Computed values

[DFT-PBEsol] LiVF₃ (R-3), under biaxial strain of -4.5% in the (0001) plane: largest atomic spin magnetic moment = 1.633 μB, ⟨σ∥⟩ (tension positive) = -4.957 GPa
[DFT-PBEsol] Rb4AgFeF8 (C2/m), +2% uniaxial strain along [010], other dimensions held (remark: not the ground state): largest atomic spin magnetic moment = 3.697 μB, ΔE vs. the undeformed cell = 1.640 meV atom⁻¹, uniaxial stress σ (positive in tension) = 1.367 GPa
[DFT (r2SCAN)] LiZnMnF₆ (P321): largest atomic spin magnetic moment = 3.770 μB
[PBE+U] LiMn₃Ni₄O₁₂ (Im-3): largest atomic spin magnetic moment = 3.870 μB
[DFT (r2SCAN)] Mn₃S₂Te (P3m1), cell parameters taken from Cd₃S₂Te: largest atomic spin magnetic moment = 4.520 μB
[DFT (LDA)] YCrO3 (R-3c), -1.5% biaxial strain in the (0001) plane: largest atomic spin magnetic moment = 2.444 μB; vs experimental value: YCrO3 (Pnma): ordered moment = 2.45 μB (for Cr, at 12 K, by neutron diffraction, on a powder)
[DFT (r2SCAN)] KFeSe₂ (C2/c), under biaxial strain of +2% in the (001) plane: largest atomic spin magnetic moment = 3.344 μB, ΔE vs. the undeformed cell = 2.363 meV atom⁻¹, ⟨σ∥⟩ (tension positive) = 0.628 GPa; vs experimental value: unstrained KFeSe2 (C2/c): ordered moment = 3 μB (for Fe, moment perpendicular to chain)
[DFT-PBEsol] BaMnSb₂ (I4/mmm), under 1 GPa: largest atomic spin magnetic moment = 3.607 μB; vs experimental value: BaMnSb2 (I4/mmm): ordered moment = 3.95 μB (for Mn, at 4 K, by neutron diffraction, on a single crystal)
[PBE+U] Lu₂FeO₄ (Cmce): largest atomic spin magnetic moment = 3.690 μB
[PBE+U] SrCr₃Mn₄O₁₂ (Im-3): largest atomic spin magnetic moment = 3.850 μB
[DFT (r2SCAN)] Sr2RuSnO6 (I4/m): largest atomic spin magnetic moment = 1.497 μB
[DFT-PBE] MgVPCl (P4/mmm), under biaxial strain of -1.5% in the (001) plane (remark: doubtful: differences from other cells or methods may come from unequal k-meshes, smearings or other settings): largest atomic spin magnetic moment = 2.379 μB
[hybrid DFT (HSE06)] La₂ScFeO₆ (P-6m2) (remark: not the ground state): largest atomic spin magnetic moment = 3.826 μB
[DFT (r2SCAN)] SrCo₂Ge₂O₇ (Pmn2₁): largest atomic spin magnetic moment = 2.620 μB
[DFT (LDA)] EuAl2Si2 (P-3m1): largest atomic spin magnetic moment = 6.985 μB
[DFT-PBE] Pd₂NiCd (Pmm2), alternating spin-up and spin-down (010) planes: largest atomic spin magnetic moment = 0.128 μB
[DFT-PBEsol] NiAlF₅ (C2/m), under biaxial strain of +1.6% in the (001) plane: largest atomic spin magnetic moment = 1.704 μB, ⟨σ∥⟩ (tension positive) = 4.163 GPa
[DFT (r2SCAN)] K₄MoCO₆ (C2): largest atomic spin magnetic moment = 0.874 μB
[DFT (LDA)] Ni₉GaAl₂ (P4/mmm), uniaxial ε_[100] = +3%, ε⊥ = 0: largest atomic spin magnetic moment = 0.155 μB, ΔE vs. the undeformed cell = 7.751 meV atom⁻¹, uniaxial stress σ (positive in tension) = 7.889 GPa
[LAK] CuMnO₂ (P-1): largest atomic spin magnetic moment = 3.684 μB; vs experimental value: ordered moment = 3.05 μB (triclinic, magnetically ordered, powder, for Mn, earlier neutron diffraction)
[PBE+U] MgNiB₃O₇ (Cmme): largest atomic spin magnetic moment = 1.370 μB
[DFT (r2SCAN)] Ni₂NbAsO₇ (Cm): largest atomic spin magnetic moment = 1.700 μB
[r2SCAN+rVV10] MnZrO₃ (R-3): largest atomic spin magnetic moment = 4.517 μB
[DFT (r2SCAN)] Cs₆TiCrO₇ (Pc): largest atomic spin magnetic moment = 1.820 μB